DFT results

As measured, undoped V2O5 (orthorhombic layered (Pmmn)) has an optical gap of 2.3 eV (single crystal, 300 K, transmission EELS). Sb substituting for V in alpha-V2O5 [Pmmn] (1 in 8) was studied in DFT-HSE06, where its calculated widest gap near the Fermi level equals 2.984 eV and its calculated gap between filled and empty levels equals 2.984 eV. Experimentally, undoped SnO2 (tetragonal, P42/mnm) has a band gap of 3.54 eV (300 K). Within DD-r2SCANH, a Be atom occupying a Sn lattice site in rutile tin dioxide (1/16 substitution) is found to have a calculated widest gap near the Fermi level of 3.311 eV, a calculated gap between filled and empty levels of 3.311 eV, a net spin moment of the cell of 2 μB and a largest spin moment on one atom of 0.879 μB. Experimentally, ZnAs2 (P21/c) has a band gap of 1.05 eV (monoclinic, exciton optical spectroscopy). Within r2SCAN-L, monoclinic zinc diarsenide is found to have a calculated widest gap near the Fermi level of 0.458 eV and a calculated gap between filled and empty levels of 0.458 eV. Within DD-RSH-CAM, a neutral Cr vacancy (site 2 of 2) in SrCaCr2O8 [I-4m2] (periodic cell with 36 atoms) is found to have a calculated widest gap near the Fermi level of 3.179 eV, a calculated gap between filled and empty levels of 3.179 eV, a net spin moment of the cell of 6 μB and a largest spin moment on one atom of 1.501 μB.